First-principles data

CoAg2Cu [Ama2, no. 40], +2% strain applied along the [010] axis
functional: PBEsol
DOS within ~0.2 eV of EF: 0.746 states/eV per atom
degree of spin polarisation around EF: -56.39 %
maximum site-projected spin moment: 1.576 Bohr magnetons
strain energy per atom: 1.488 meV/atom
uniaxial tensile stress (negative in compression): 1.634 GPa

ordered Mg0.5Zn0.5O [P-3m1, no. 164]
functional: PBEsol+D3
calculated bandgap: 2.1 eV
experiment: Mg0.5Zn0.5O (alloy): band gap = 4.5 eV (film, metastable solid solution)

L-SbOF
functional: PBE+D3(BJ)
static relative permittivity: 20

Cd2MgWO6 [I4/m, no. 87], in the Sr2MgWO6 lattice
functional: PBEsol0
calculated lowest direct bandgap: 3.331 eV

Pb2ZrTiO6 [P4mm, no. 99], -3% isotropic strain within the (001) plane
functional: AM05
effective mass of electrons: 0.84 m0

BaHgF4 [R-3m, no. 166]
functional: PET-MAD-S 1.6 (machine-learned potential)
bulk modulus: 72 GPa

WTi3O8 [C2/m, no. 12], +1% isotropic strain within the (001) plane
functional: PET-OMat-S (machine-learned potential)
strain energy per atom: 1.914 meV/atom
mean in-plane stress (negative in compression): 2.780 GPa

TaTiSi2 [R-3m]
functional: MACE-MPA-0 (machine-learned potential)
bulk modulus: 125 GPa

La2LuAlO6 [C2/m, no. 12], -0.8% strain applied along the [001] axis
functional: TPSS
effective mass of electrons: 0.96 m0

LiNbCl3 [P6_3/mmc, no. 194]
functional: SevenNet-l3i5 (machine-learned potential)
ΔEf: -1.2 eV atom⁻¹

PbAs2S4 [Pnma], at 4 GPa
functional: PBE
cell length a: 8.847 angstrom
lattice parameter b: 3.701 angstrom
c lattice constant: 17.85 angstrom
density: 5.514 g cm⁻³
average nearest-neighbor distance: 2.450 angstrom
min. S–1NN distance: 2.296 angstrom
experiment: PbAs2S4 (Pnma): a = 7.89, b = 4.19, c = 19.62 Å (diffraction, on the paper's own axes); PbAs2S4 (sartorite, P21/c) at ambient pressure: density = 5.1 g/cm³ (directly measured, natural mineral)

IrSe2 [P-3m1]
functional: rev-vdW-DF2
atomic volume: 20 Å³/atom
experiment: IrSe2 (Pnma): volume = 19.35 Å³/atom (diffraction)